Calculated properties

Task: estimate the GW (G0W0@r2SCAN) result for AlTiTaO6 (P42nm).
Answer: computed band gap 3.7 eV

Task: estimate the HSE06 hybrid DFT result for tetragonal FeGaAl (I4mm) (P = 2 GPa).
Answer: computed band gap 0.9 eV

Q: What does HSE06 hybrid DFT give for orthorhombic W₂Mo (Cmcm) ((001) biaxial strain, ε∥ = +2.4%, ε⊥ = 0)?
A: The computed band gap is 0.0 eV.

Task: estimate the rMGGAC result for RbBrCl2 (R-3m) (-1% biaxial strain in the (0001) plane).
Answer: computed band gap 3.2 eV

Q: What does HSEsol give for tetragonal La₂InO₂ (I4/mmm) ((001) biaxial strain, ε = -0.8%)?
A: The computed band gap is 0.0 eV.

Q: What does DD-PBE0 give for orthorhombic SrCaMgPAs (Cmc2₁) ((100) biaxial strain, ε = +1.2%)?
A: The computed band gap is 1.9 eV.

Task: estimate the HISS result for cubic Fe₃Al (Fm3̄m) (-3.6% strain along the [111] axis, no transverse cell relaxation).
Answer: computed band gap 0.0 eV
In experiments on unstrained Fe3Al (Fm-3m), the band gap is 0 eV (metallic, no gap).

Task: estimate the DFT-LDA result for cubic Li₂PtH₆ (Fm3̄m) (+2% uniaxial deformation along [110]).
Answer: computed band gap 2.3 eV

Task: estimate the r2SCAN meta-GGA result for Ti3HfC4 (Cmmm) (-1% biaxial strain in the (001) plane).
Answer: computed band gap 0.0 eV

Task: estimate the HSE12 result for LaNi2Sb2 (I4/mmm).
Answer: computed band gap 0.0 eV

Task: estimate the DFT (PBEsol) result for η2-AlCu ((001) biaxial strain, ε = +1.5%).
Answer: computed band gap 0.0 eV
In the lab, unstrained AlCu (C2/m) shows a band gap of 0 eV (metallic, no gap).

Task: estimate the vdW-DF2 result for monoclinic Cu₄LiAl (C2/m).
Answer: computed band gap 0.0 eV

Task: estimate the PBEsol+SOC result for Cr4RhPt (F-43m).
Answer: computed band gap 0.0 eV

Task: estimate the r2SCAN+D3(BJ) result for thortveitite-type In₂Si₂O₇ (+2% strain along the [001] axis, no transverse cell relaxation).
Answer: computed band gap 3.4 eV

Task: estimate the BLYP result for monoclinic CdSn₅Te₆ (C2/m).
Answer: computed band gap 0.0 eV

Q: What does HSE06 hybrid DFT give for tetragonal ZnF₂ (I4/mmm) (keeping the FeF₂ lattice)?
A: The computed band gap is 5.6 eV.
In experiments on unstrained ZnF2 (P42/mnm), the band gap is 7.0 eV.

Q: What does HSE06 hybrid DFT give for trigonal Al₂Ga₂N₃As (P3m1) (-1.2% uniaxial deformation along [0001])?
A: The computed band gap is 0.0 eV.

Q: What does r2SCAN+rVV10 give for stannite-type CuMn₂InSe₄ (+0.5% uniaxial deformation along [110])?
A: The computed band gap is 1.2 eV.

Q: What does HSE06+D3 give for rhombohedral CH₆BF₄N₃ (R3m) (P = 1 GPa)?
A: The computed band gap is 7.4 eV.
Experimentally, CH6BF4N3 (R3m) at ambient pressure has an optical gap of 6.42 eV (UV transmission cut-off edge).

Q: What does HSE06 hybrid DFT give for TaFe4Zn (F-43m)?
A: The computed band gap is 0.0 eV.

Task: estimate the r2SCAN+D3(BJ) result for orthorhombic MgCdGe₂O₄ (Pmm2).
Answer: computed band gap 0.7 eV

Task: estimate the DFT-LDA result for trigonal BiS (P3̄m1).
Answer: computed band gap 0.0 eV

Task: estimate the DFT-LDA result for orthorhombic Cu₂TiSe₂Te (Imm2) ((001) biaxial strain, ε∥ = +3%, ε⊥ = 0).
Answer: computed band gap 0.3 eV

Q: What does r2SCAN+rVV10 give for orthorhombic ZnSnSCl₂ (Cmcm) (-1.6% uniaxial deformation along [001])?
A: The computed band gap is 2.5 eV.